Task: estimate the LDA result for NiPt5Ge2Si2 in #8 (-2% biaxial strain parallel to (001)).
Answer: density of states at the Fermi level 0.343 states/eV per atom and ⟨σ∥⟩ (tension positive) -5.772 GPa

Q: What does PET-OMAD-S (machine-learned potential) give for PbSi3 in #115?
A: The cell volume per atom is 24.2 Å³ per atom.

Task: estimate the PBEsol result for a sheet of Mo2ZrS6 (at the lattice parameters of ZrSn2S6).
Answer: N(E) within ~0.2 eV of EF 0.532 states/eV per atom

Task: estimate the SevenNet-0 (machine-learned potential) result for Ti4Fe2CN in P-3m1.
Answer: bulk elastic modulus 153 GPa

Q: What does r2SCAN give for lithium hexafluoroarsenate(V) (LiAsF6) in #148 (-1.6% biaxial strain parallel to (0001))?
A: The unit-cell parameter c is 13.15 Å, the average distance from each atom to its closest neighbor is 1.775 Å, the minimum distance from As to its nearest neighbors is 1.743 Å, the longest As–X distance (X = first-shell neighbor) is 1.743 Å and the strain perpendicular to the (0001) plane is 0.844 %.
Experimentally, unstrained LiAsF6 (R-3) has a = 5.016, c = 13.028 Å (powder XRD).

Task: estimate the PBEsol result for ScYSi2O7 in #5.
Answer: Hill-averaged shear modulus GH 63.61 GPa, E_VRH 167.1 GPa, Poisson's ratio νH in the Hill approximation 0.314, longitudinal acoustic velocity (polycrystalline average) 7.885 km/s, polycrystalline shear wave velocity 4.107 km/s and θD from elastic constants 596.1 K

Task: estimate the HSE06@PBE result for ordered Ge0.4Si0.6 in #12.
Answer: calculated band gap 1.04 eV

Task: estimate the PBE result for SnSi5 in #119.
Answer: mh* (harmonic average over directions) 0.180 m_e, Hill-averaged shear modulus GH 51.31 GPa, E_VRH 125.6 GPa, C11 152.5 GPa and C12 25.45 GPa

Q: What does RPBE give for ZnHgSnO3 in #8 (pressurized to 8 GPa)?
A: The N(E) within ~0.2 eV of EF is 0.044 states/eV per atom.

Task: estimate the vdW-DF-C09 result for AuAg2Br3 in Cmcm.
Answer: formation energy -0.46 eV per atom

Q: What does AM05 give for monoclinic GaAlO3 in C2/m (-2% biaxial strain in the (001) plane)?
A: The mh* (harmonic average over directions) is 2.872 m_e.

Q: What does PET-OMAD-S (machine-learned potential) give for ordered Ga0.5Al0.5As0.5Sb0.5 in #156 (-1% biaxial strain parallel to (0001)) (remark: without LO-TO splitting)?
A: The highest-frequency Γ mode without LO–TO splitting is 328 cm^-1.

Q: What does MACE-MPA-0 (machine-learned potential) give for ZrSi3O8 in #5 (pressurized to 9 GPa)?
A: The cell volume per atom is 10.0 Å³ per atom.

Task: estimate the PBEsol result for ordered W0.5Mo0.5SiC2 in #156 (+1% biaxial strain in (0001), no Poisson relaxation).
Answer: N(E) within ~0.2 eV of EF 0.388 states/eV per atom, total energy per atom referenced to zero strain 2.975 meV/atom and ⟨σ∥⟩ (tension positive) 4.962 GPa

Task: estimate the PET-OMAD-S (machine-learned potential) result for ordered AgIn0.5Ga0.5Te2 in #42.
Answer: Hill-averaged shear modulus GH 17.66 GPa, E_VRH 46.90 GPa, Poisson's ratio νH in the Hill approximation 0.328, longitudinal acoustic velocity (polycrystalline average) 3.394 km/s, polycrystalline shear wave velocity 1.718 km/s and θD from elastic constants 181.3 K

Task: estimate the r²SCAN+D3(BJ) result for Al7PAs6 in R3.
Answer: mh* (harmonic average over directions) 0.286 m_e

Q: What does r2SCAN give for TaNbRu2Co2 in Imm2 (-1.5% uniaxial strain along [010])?
A: The longest Ta–X distance (X = first-shell neighbor) is 3.009 Å and the mean transverse strain ε_trans is 0.531 %.

Task: estimate the PBE result for NbKSe2 in #194 (-1% biaxial strain parallel to (0001)).
Answer: total energy per atom referenced to zero strain 2.105 meV/atom and ⟨σ∥⟩ (tension positive) -1.355 GPa

Q: What does PBEsol give for LaAgO2 in #166 (remark: doubtful)?
A: The mh* (harmonic average over directions) is 0.922 m_e.

Task: estimate the PBE result for ordered Hg0.5Zn0.5S0.75Se0.25 in #156 (+2.4% biaxial strain in (11-20), no Poisson relaxation).
Answer: total energy per atom referenced to zero strain 10.30 meV/atom and ⟨σ∥⟩ (tension positive) 2.792 GPa

Q: What does PET-OMat-S (machine-learned potential) give for V2Ti2HfN5 in #166 (uniaxially strained by -0.8% along [0001])?
A: The total energy per atom referenced to zero strain is 0.614 meV/atom and the uniaxial stress (+ tensile, − compressive) is -2.521 GPa.

Task: estimate the HSE06@PBE result for KBiTe2 in R-3m (-0.8% biaxial strain in the (0001) plane).
Answer: calculated band gap 1.66 eV

Q: What does LDA give for NiPdSi2 in #4 (-2.25% strain along [001], no Poisson relaxation)?
A: The calculated band gap is 0.00 eV.

Task: estimate the PBEsol result for MgCo3Ni3Sn6 in Cmm2 (-0.8% biaxial strain in the (001) plane).
Answer: magnetic moment 0.07 μ_B/atom

Task: estimate the PBEsol result for trisodium vanadate (Na3VO4) in #121.
Answer: cell volume per atom 14.8 Å³ per atom

Q: What does PBEsol give for VZrHfN3 in #44?
A: The magnetic moment is 0.19 μ_B/atom.

Q: What does PBE+U give for NiCoLa2O6 in #148?
A: The max. atomic spin moment ms is 1.700 μ_B.

Task: estimate the Tersoff (force field) result for Ge11Si in #8 (+1% biaxial strain parallel to (010)).
Answer: total energy per atom referenced to zero strain 2.509 meV/atom and ⟨σ∥⟩ (tension positive) 1.742 GPa

Task: estimate the LDA result for WC-type niobium mononitride (-0.5% biaxial strain parallel to (0001)) (remark: without LO-TO splitting).
Answer: highest-frequency Γ mode without LO–TO splitting 566 cm^-1

Task: estimate the PBEsol result for Si8Ge7C in F-43m.
Answer: lattice parameter along the a axis 10.82 Å, crystal density 3.906 g/cm³, average distance from each atom to its closest neighbor 2.262 Å, minimum distance from Ge to its nearest neighbors 2.348 Å and longest Ge–X distance (X = first-shell neighbor) 2.439 Å

Task: estimate the PBE result for vacancy-ordered double perovskite cesium hexachlorostannate(IV) in #225.
Answer: Hill-averaged shear modulus GH 4.49 GPa, E_VRH 11.49 GPa, C11 13.46 GPa, C12 6.27 GPa and C44 5.21 GPa

Task: estimate the optB88-vdW result for ZrPtS4 in P2/m.
Answer: effective mass of electrons 0.43 m_e